First-principles data

[r2SCAN+rVV10] Sn₂NiF₆ [P3̄], no spin: energy with respect to the ferromagnetically initialized state = 2087 meV per Ni atom
[DFT-r2SCAN] KLiZnO₂ [C2/m], +3.6% uniaxial strain along [001], other dimensions held: calculated smallest direct gap = 2.737 eV
[TPSS] MgCdAgInS₄ [Cm]: strong-absorption onset (α = 10 μm⁻¹) = 2.961 eV, 589 nm reflectivity = 19.55 %, index of refraction n for 589 nm light = 2.561, extinction coefficient at 589 nm = 0.229, index of refraction n for 193 nm light = 2.284, extinction coefficient at 193 nm = 1.373
[SG4] Hf4Mo [R-3m]: calculated band gap = 0.00 eV
[DFT-PBEsol] Mg₂ZnSnSe₄ [Pmm2]: crystallographic density Dx = 5.297 g cm⁻³, nearest-neighbor distance averaged over all atoms = 2.715 Å, cell length a = 3.912 Å, unit-cell edge length b = 5.579 Å, c = 7.880 Å, ⟨dNN⟩ (Zn site, 6-fold coordination) = 2.758 Å
[vdW-DF-C09] Ti5In4 [I4/mmm] (remark: doubtful: it includes the strain energy of another functional's geometry): formation energy from the elements = -0.12 eV per atom
[DFT-PBEsol] ZnTlGaSe₂Te₂ [C2]: formation energy from the elements = -0.33 eV per atom
[DFT-PBEsol] W [Fd3̄m], +1.5% biaxial strain in the (001) plane: mean atomic volume = 16.4 Å3/atom; vs experiment: unstrained W (Im-3m): volume 15.85 Å³/atom (diffraction)
[DFT-r2SCAN] C15 ZrMo2 [Fd-3m]: D(E) averaged from about 0.2 eV below to about 0.2 eV above EF = 0.518 states/eV per atom
[SCAN] Ta₃Ag₂ [I4/mmm] (remark: doubtful: it includes the strain energy of another functional's geometry): formation energy from the elements = 0.15 eV per atom
[DFT-r2SCAN] MgSn2CdTe4 [P2/m]: mean atomic volume = 29.8 Å3/atom
[GFN1-xTB (tight binding)] PbSi₃C₂Ge₂ [Cm], at 1.5 GPa: D(E) averaged from about 0.2 eV below to about 0.2 eV above EF = 0.171 states/eV per atom
[DFT-PBEsol] cubic PbTiO₃ [Pm3̄m]: formation energy from the elements = -2.40 eV per atom; vs experiment: PbTiO3 (macedonite, P4mm): formation enthalpy -1198.7 kJ/mol, or -2.4847 eV/atom (298.15 K)
[DFT-PBEsol] LaTaO4 [P-4m2]: formation energy from the elements = -3.02 eV per atom
[PBEsol+DMFT] NiFe₈Pt [Cmmm]: maximum long-time d-shell magnetic moment in the paramagnetic phase = 2.077 μB, highest instantaneous on-site magnetic moment of the d electrons = 2.496 μB
[PET-OMat-S (machine-learned potential)] La3MnSb5 [P63/mcm]: C44 = 14.44 GPa, isotropic Poisson ratio (VRH) = 0.331, aggregate compressional wave velocity VP = 3.077 km/s, isotropic aggregate VS = 1.547 km/s, θD^el = 170.5 K
[DFT-PBEsol] PtFe₆Ni₇ [P4/mmm], at 4.5 GPa (remark: doubtful: the average over energy may be far from the value at the Fermi level itself, and can even change the other way): D(E) averaged from about 0.4 eV below to about 0.4 eV above EF = 0.933 states/eV per atom
[SevenNet-l3i5 (machine-learned potential)] Mg₆Te₅Se [C2/m], -3.6% uniaxial strain along [010], other dimensions held: strain energy = 9.426 meV/atom, stress along the uniaxial loading direction (positive for tension) = -3.357 GPa
[DFT-HSE06] Sn₄Hg₂S₃Te₃ [Pm], at 4 GPa: cell length a = 7.363 Å, unit-cell edge length b = 4.270 Å, c = 10.73 Å, crystallographic density Dx = 6.842 g cm⁻³, nearest-neighbor distance averaged over all atoms = 2.669 Å, min. Hg–1NN distance = 2.459 Å
[DFT-PBEsol] NaLaZr₂O₆ [R3]: formation energy from the elements = -3.28 eV per atom
[DFT-r2SCAN] ZrAu₃ [Pmmn], +1.5% biaxial strain in the (010) plane: cell length a = 4.913 Å, unit-cell edge length b = 6.028 Å, c = 4.989 Å, crystallographic density Dx = 15.33 g cm⁻³, nearest-neighbor distance averaged over all atoms = 2.889 Å, min. Au–1NN distance = 2.884 Å; vs experiment: ZrAu3 (Pmmn): a = 4.802 Å (polycrystal, X-ray Rietveld refinement, on the paper's own axes)
[MACE-MPA-0 (machine-learned potential)] CoNi2Si6 [I4/mmm]: mean atomic volume = 13.3 Å3/atom
[DFT-r2SCAN] BaSrCuAsO [Cm]: formation energy from the elements = -1.60 eV per atom
[PET-OMat-S (machine-learned potential)] Pb₂CdS₃ [Immm] (remark: without LO-TO splitting): top zone-centre optical mode = 219 1/cm
[DFT-HSE06] Y₅Ti₃N₈ [R3̄m], +1.6% uniaxial strain along [1-100], other dimensions held: D(E) averaged from about 0.4 eV below to about 0.4 eV above EF = 0.227 states/eV per atom, strain energy = 3.858 meV/atom, stress along the uniaxial loading direction (positive for tension) = 6.185 GPa
[RPA@PBEsol] Mn₂FeNi₃ [P4/mmm] (remark: doubtful: it includes the strain energy of another functional's geometry): formation energy from the elements = 0.02 eV per atom
[SevenNet-0 (machine-learned potential)] Mg₂Sn₂SbPAs₂ [P1]: formation energy from the elements = -0.27 eV per atom
[SevenNet-l3i5 (machine-learned potential)] Ti₃Pt [Pm3̄m]: formation energy from the elements = -0.57 eV per atom
[HSE06+D3(BJ)] ZrSe₃ [P2₁/m], +2% biaxial strain in the (001) plane: calculated smallest direct gap = 1.565 eV
[DFT-PBEsol] HfGeSi₂O₈ [I4̄m2]: formation energy from the elements = -2.61 eV per atom
[B3PW91] CsLaIn₂Cl₆ [R3]: mean atomic volume = 40.1 Å3/atom
[DFT-HSE06] LaCuO₃ [Pm3̄m], at 4 GPa: calculated band gap = 0.00 eV